According to r²SCAN, orthorhombic scandium monoboride in Pmmm, No. 47 has a largest atomic moment of 0.74 μB, a magnetisation of 0.00 T, a size of the spin polarisation at Fermi level of 0.00 % and a lead of parallel spins over the best other order of -9 meV per magnetic atom.
According to r²SCAN, orthorhombic Ba2V2Se5 in Pnma, No. 62 (remark: the magnetic order is undecided) has a largest atomic moment of 2.07 μB, a magnetisation of 0.00 T, a size of the spin polarisation at Fermi level of 0.00 % and a lead of parallel spins over the best other order of -3 meV per magnetic atom.
According to r²SCAN, tetragonal Zr5Co2Pd13 in P4/m, No. 83 has a largest atomic moment of 1.14 μB, a magnetisation of 0.04 T, a size of the spin polarisation at Fermi level of 70 % and a lead of parallel spins over the best other order of 6 meV per magnetic atom.
At the r²SCAN level, tetragonal Mg2ZrAu in P42/mmc, No. 131 (remark: the magnetic order is undecided) shows a largest atomic moment of 0.05 μB, a magnetisation of 0.01 T, a size of the spin polarisation at Fermi level of 6 % and a lead of parallel spins over the best other order of 0.0 meV per magnetic atom.
According to r²SCAN+U, Fe3OF7 in P2/m has a largest atomic moment of 4.04 μB, a magnetisation of 0.00 T and a lead of parallel spins over the best other order of -156 meV per magnetic atom.
According to r²SCAN+U, monoclinic Ti2TaO6 in C2/m, No. 12 has a largest atomic moment of 0.34 μB, a magnetisation of 0.00 T and a lead of parallel spins over the best other order of -2 meV per magnetic atom.
According to r²SCAN, orthorhombic LiMnSe2 in Pbcn, No. 60 has a largest atomic moment of 3.97 μB, a magnetisation of 0.63 T, a size of the spin polarisation at Fermi level of 100 % and a lead of parallel spins over the best other order of 64 meV per magnetic atom.
According to r²SCAN+rVV10, orthorhombic MgMnGeTe3 in Pmn21, No. 31 has a largest atomic moment of 4.12 μB, a magnetisation of 0.00 T and a lead of parallel spins over the best other order of -426 meV per magnetic atom.
At the r²SCAN level, 6H-barium ruthenate shows a largest atomic moment of 1.15 μB, a magnetisation of 0.35 T, a size of the spin polarisation at Fermi level of 100 % and a lead of parallel spins over the best other order of 15 meV per magnetic atom. Experiment gives BaRuO3 (3C cubic perovskite, Pm-3m) a saturation moment per atom of 0.16 μB.
According to r²SCAN+rVV10, tetragonal TcClF3 in I4mm, No. 107 has a largest atomic moment of 1.50 μB, a magnetisation of 0.00 T and a lead of parallel spins over the best other order of -77 meV per magnetic atom.
According to r²SCAN+rVV10, monoclinic BiRuO4 in C2/c, No. 15 has a largest atomic moment of 1.34 μB, a magnetisation of 0.00 T and a lead of parallel spins over the best other order of -187.9 meV per magnetic atom.
According to r²SCAN+rVV10, orthorhombic Rb2PtCr2Te4 in Fmmm, No. 69 has a largest atomic moment of 3.54 μB, a magnetisation of 0.00 T and a lead of parallel spins over the best other order of -72 meV per magnetic atom.